Calculated properties

We ran PBE+D3 on a neutral Cl-on-Li antisite in Na2Li4CdCl8 [No. 139] (cell size N_atoms = 30) (remark: doubtful: the cell, or its vacuum, may be too small for this result) and found that its theoretical maximum gap around the Fermi energy is 1.288 eV and its theoretical gap between the highest occupied and lowest unoccupied levels is 1.288 eV. Measurements on undoped Si (4H, P63/mmc) find an optical gap of 1.2 eV (single crystal). When Sb on a lattice site in hexagonal diamond Si (1 out of 36) is calculated with WC, the theoretical maximum gap around the Fermi energy is 0.436 eV and the theoretical gap between the highest occupied and lowest unoccupied levels is 0.000 eV. We ran r2SCAN meta-GGA on InAlPAs [No. 156] and found that its theoretical maximum gap around the Fermi energy is 1.339 eV and its theoretical gap between the highest occupied and lowest unoccupied levels is 1.339 eV. When undoped BaZr0.5Sn0.5O3 (alloy, Pm-3m) is measured, the band gap is 4.2 eV (UV-vis diffuse reflectance at room temperature). When a neutral vacancy on the Ba sublattice in Ba2ZrSnO6 [No. 123] (cell size N_atoms = 30) is calculated with r²SCAN+D3(BJ) (remark: doubtful), the theoretical maximum gap around the Fermi energy is 3.954 eV. Experiment gives SrTiO3 (perovskite) a band gap of 3.2 eV (indirect, approximate). We ran HSE06 hybrid DFT on SrTiO3 [R3m] and found that its theoretical maximum gap around the Fermi energy is 3.658 eV and its theoretical gap between the highest occupied and lowest unoccupied levels is 3.658 eV. We ran AM05 on a neutral Na-on-Ag antisite (site 1 of 2) in Ag3Na5O4 [No. 139] (cell size N_atoms = 24) and found that its theoretical maximum gap around the Fermi energy is 0.472 eV and its theoretical gap between the highest occupied and lowest unoccupied levels is 0.472 eV. We ran DFT-LDA on a neutral Y-on-Ta antisite (site 2 of 2) in LaYTa2O8 [No. 5] (cell size N_atoms = 24) and found that its theoretical maximum gap around the Fermi energy is 3.647 eV and its theoretical gap between the highest occupied and lowest unoccupied levels is 0.069 eV. When a neutral Ti interstitial in ZrTi3O8 [No. 3] (cell size N_atoms = 24) is calculated with HSEsol, the theoretical maximum gap around the Fermi energy is 2.815 eV and the theoretical gap between the highest occupied and lowest unoccupied levels is 0.000 eV.